Compound & Space group & System & Functional & Remark & Result & observed \\
\hline
ordered Sn0.25Si0.75 & P-4m2 & pressure: 0.5 GPa & PBEsol+SOC & - & volume per atom 23.2 A^3/atom & - \\
Ta5Pt & C2/m & (100) in-plane biaxial strain of +1.5% & optB88-vdW & - & volume per atom 17.9 A^3/atom & - \\
SrGe2Br5Cl & Cm & - & HSE & - & calculated minimum vertical band gap 3.609 eV & - \\
B4N2PAs & R3m & +2.4% uniaxial strain along [11-20] & GGA-PBEsol & without LO-TO splitting & highest-frequency Γ mode without LO–TO splitting 1070 cm⁻¹ & - \\
Cu2CdGeSeTe3 & Cm & (001) in-plane biaxial strain of +0.75% & r²SCAN & doubtful: the gap is so narrow that the bands may be crossed or inverted & calculated minimum vertical band gap 0.117 eV & - \\
CaNi4O8 & R-3m & -1% uniaxial strain along [0001] & GGA-PBEsol & - & average DOS within approximately ±0.4 eV of the Fermi level 0.616 states/eV per atom; spin polarization ratio near the Fermi energy 32.92 %; largest local spin magnetic moment μ_spin 1.224 μB; total energy per atom referenced to zero strain 0.395 meV per atom; applied uniaxial stress (σ > 0 for tension) -1.073 GPa & - \\
HfZr3C2N2 & Cmmm & - & r2SCAN+SOC & - & calculated bandgap energy 0.00 eV & - \\
GaAl2B2As5 & Imm2 & - & DFT-LDA & - & volume per atom 18.4 A^3/atom & - \\
La2AgAuIn2Ga4 & C2 & (001) in-plane biaxial strain of +1.6% & r²SCAN & doubtful & total energy per atom referenced to zero strain 5.201 meV per atom & - \\
W2MoAl & Ama2 & - & GGA-PBEsol & - & lowest optical phonon frequency at Γ (imaginary shown as negative) 126.0 cm⁻¹; electron-phonon coupling strength λ 0.381; mean free path le of conduction electrons at room temperature 6.035 nm & - \\
Pd3TeS3Se2 & P3m1 & - & vdW-DF2 & - & average DOS within approximately ±0.2 eV of the Fermi level 0.443 states/eV per atom & - \\
Zr4Al5B3 & P-6m2 & - & r²SCAN & - & average DOS within approximately ±0.4 eV of the Fermi level 0.155 states/eV per atom; highest Gamma-point phonon wavenumber of the calculated cell 616.1 cm⁻¹ & - \\
Ag3InCu2Sn2 & Amm2 & - & GGA-PBEsol & - & enthalpy of formation 0.07 eV per atom & - \\
Fe3Mo3Ge2 & R32 & - & PET-OMat-S (machine-learned potential) & - & aggregate shear-wave velocity VS 2.420 km/s; Debye characteristic temperature from elastic data 341.3 K & - \\
Fe2Pd & Cmmm & - & WC & - & net spin moment 1.95 Bohr magnetons per atom & - \\
LaLuSe3 & Pnma & - & r²SCAN & without LO-TO splitting & highest-frequency Γ mode without LO–TO splitting 208 cm⁻¹ & - \\
Ca3MgC8 & Immm & - & GGA-PBEsol & doubtful & hole effective mass mh* harmonically averaged over directions 1.335 mₑ & - \\
CaPt5Bi6 & R32 & - & GGA-PBEsol & - & average DOS within approximately ±0.4 eV of the Fermi level 0.454 states/eV per atom; highest Gamma-point phonon wavenumber of the calculated cell 173.1 cm⁻¹ & - \\
SrGeTeO6 & P312 & lattice fixed to that of SrSnTeO6 & HSE06+BSE & - & binding energy Eb of the lowest-energy direct exciton 1.036 eV; optical gap (lowest bright exciton) 3.593 eV; RI at 589 nm (incl. excitons) 1.952 & - \\
LaCuO2 & P63/mmc & - & PET-MAD-S 1.6 (machine-learned potential) & - & elastic stiffness constant C44 12.14 GPa; Voigt-Reuss-Hill Poisson ratio ν_VRH 0.381 & - \\
BeAg2SnTe4 & I-42m & - & PET-OMat-S (machine-learned potential) & - & volume per atom 31.0 A^3/atom & - \\
Nb3Pd & Pm-3n & - & DFT-LDA & - & highest Gamma-point phonon wavenumber of the calculated cell 251.7 cm⁻¹; Voigt-Reuss-Hill Poisson ratio ν_VRH 0.336; vL (polycrystal) 5.766 km/s; aggregate shear-wave velocity VS 2.865 km/s; Debye characteristic temperature from elastic data 375.9 K & - \\
Ag2ZnPbS4 & I-4 & -0.5% biaxial strain in the (001) plane & GGA-PBEsol & without LO-TO splitting & highest-frequency Γ mode without LO–TO splitting 295 cm⁻¹ & - \\
Ca3SiO & Imma & (001) in-plane biaxial strain of -1% & r²SCAN & - & volume per atom 20.4 A^3/atom & unstrained Ca3SiO (Pnma): volume = 20.98 Å³/atom (diffraction) \\
Cu2SiO4 & I-42d & (001) in-plane biaxial strain of +0.8% & MS-B86bl & - & average DOS within approximately ±0.4 eV of the Fermi level 0.417 states/eV per atom; spin polarization ratio near the Fermi energy -64.81 %; largest local spin magnetic moment μ_spin 0.706 μB & - \\
Bi2GeSb2Te7 & P-3m1 & - & rVV10 & - & GH 21.77 GPa; polycrystalline Young's modulus (Hill) 54.21 GPa; elastic stiffness constant C11 72.37 GPa; elastic stiffness constant C12 18.14 GPa; elastic stiffness constant C13 24.39 GPa & - \\
NbIr7 & Fm-3m & - & PBEsol+DMFT & - & largest local d moment surviving at long times in the paramagnet 0.065 μB; maximum instantaneous local moment of a d shell 1.702 μB; quasiparticle mass enhancement 1.012 & - \\
Nb2VMo & P4/mmm & - & mBEEF & - & average DOS within approximately ±0.2 eV of the Fermi level 1.141 states/eV per atom; mean carrier speed at the Fermi energy 4.755 10⁵ m/s & - \\
Cs2RbKF4 & P2/m & - & GGA-PBEsol & - & calculated minimum vertical band gap 5.597 eV & - \\
TaNb3AsBi3 & Pmm2 & -1.2% [010] uniaxial strain & GGA-PBEsol & - & calculated bandgap energy 0.00 eV & - \\
In2Ga3Sb2As3 & Imm2 & - & DFT-LDA & - & volume per atom 26.6 A^3/atom & - \\
HfPd3 & Pm-3m & - & optPBE-vdW & without LO-TO splitting & highest-frequency Γ mode without LO–TO splitting 194 cm⁻¹ & - \\